Q: What does DFT (PBE) give for BaZrAl₄Si₂Ge₂ (P2/m, monoclinic)?
A: The mixing energy relative to BaZrAl₄Ge₄ and BaZrAl₄Si₄ in the P2/m structure is 9.051 meV atom⁻¹.

Task: estimate the BLYP result for the V_N⁰ defect (site 3 of 4) in α-germanium nitride (simulation box of 28 atoms) (remark: doubtful).
Answer: total spin magnetic moment of the cell 0.333 Bohr magnetons and largest single-site spin moment (m_max) 0.030 Bohr magnetons

Task: estimate the DFT-LDA result for NaCl-type yttrium arsenide.
Answer: volume 23.2 Å^3/atom
When it is measured, the volume is 24.21 Å³/atom (diffraction).

Q: What does r2SCAN meta-GGA give for N substituting for O in β-cristobalite SiO2 (I-42d) (1 in 16)?
A: The ΔE_sub is 5.27 eV.

Task: estimate the GFN1-xTB (tight binding) result for Al2In2GaP5 (Pm).
Answer: volume 23.3 Å^3/atom

Q: What does DFT (PBEsol) give for a (110)-oriented surface of titanium nitride (t_film = 9.0 Å)?
A: The near-Fermi-level density of states (DOS, window half-width ≈ 0.2 eV) is 0.401 states/eV per atom.

Q: What does DFT-LDA give for Na₂TaNbO₆ (P4/m, tetragonal)?
A: The E_form is -3.00 eV atom⁻¹.

Task: estimate the DFT (PBE) result for a (010)-oriented surface of SnSi₂CGe₂ (Imm2, orthorhombic) (t_film = 7.7 Å).
Answer: computed VBM–CBM gap 0.00 eV

Task: estimate the BLYP result for the Hf_Nb defect in Ta₂NbC₂Si (I4mm, tetragonal) (site fraction 1/5).
Answer: near-Fermi-level density of states (DOS, window half-width ≈ 0.4 eV) 0.344 states/eV per atom

Q: What does r2SCAN meta-GGA give for a (010)-oriented surface of PtPdGeSi (P2₁/m, monoclinic) (t_film = 7.2 Å) (remark: doubtful: it includes the strain energy of another functional's geometry)?
A: The surface formation energy is 1.39 J/m^2.

Task: estimate the PBE+D3(BJ) result for a two-dimensional (2D) nanosheet of vanadium disulfide (P-3m1, trigonal) (2L).
Answer: mean distance to the closest neighbouring atom 2.338 Å, z_max − z_min of the atomic positions 8.592 Å and mean interlayer distance 5.624 Å

Q: What does DFT (PBEsol) give for the Hf_Zr defect in ordered Zr₀.₄Ti₀.₆N (R-3m, rhombohedral) (site fraction 1/8)?
A: The cell parameter a is 3.076 Å, the c is 37.64 Å, the ⟨d_NN⟩ (dopant site, 6-fold coordination) is 2.215 Å and the volume change per atom is -0.151 %.